Simulation summary

Experimentally, unstrained InTaO4 (P2/c) has a volume of 11.98 Å³/atom (diffraction). According to DFT-PBEsol, wolframite InTaO4 (space group P2/c) (-0.5% uniaxial strain along [010]) has an average volume per atom of 12 Å³/atom. According to PET-OMat-S (machine-learned potential), ScSe2 (space group C2/m) has an average volume per atom of 22 Å³/atom. According to MS-B86bl, LaYPd2 (space group Pm) has an average volume per atom of 24 Å³/atom. According to vdW-DF3-opt2, Ta2WS5Te (space group P3m1) has an average volume per atom of 20 Å³/atom. At the PET-OMAD-S (machine-learned potential) level, Sn2Zn3Te5 (space group C2/m) shows an average volume per atom of 26 Å³/atom. Experiment gives InLa3N (Pm-3m) a volume of 26.96 Å³/atom (diffraction). At the HISS level, antiperovskite InLa3N shows an average volume per atom of 27 Å³/atom. In the lab, Ni3Mo (Pmmn) shows a volume of 11.90 Å³/atom (diffraction). According to EAM (force field), Ni3Mo (space group Pm-3n) has an average volume per atom of 13 Å³/atom. According to DFT-r2SCAN, GaRh3 (space group P63/mmc) has an average volume per atom of 14 Å³/atom. At the DFT-PBEsol level, GaLaCaSi (space group Amm2) shows an average volume per atom of 25 Å³/atom. At the DFT-r2SCAN level, Sn3CaSe4 (space group Pm-3m) shows an average volume per atom of 27 Å³/atom. At the MS-B86bl level, Fe3Zn (space group Pm-3m) shows an average volume per atom of 12 Å³/atom. At the DFT (LDA) level, AlNbO4 (space group Cmmm) (+3% uniaxial strain along [100]) shows an average volume per atom of 10 Å³/atom. In the lab, GaS (P63/mmc) shows a volume of 21.57 Å³/atom (diffraction). According to DFT-r2SCAN, GaS (space group Pnnm) has an average volume per atom of 23 Å³/atom. According to DFT-PBEsol, CuLa2Si3 (space group P-6m2) has an average volume per atom of 21 Å³/atom. At the DFT (LDA) level, SnZnTi2 (space group I4/mmm) shows an average volume per atom of 16 Å³/atom. According to PBEsol+U, SnZr3O (space group Pm-3m) has an average volume per atom of 18 Å³/atom.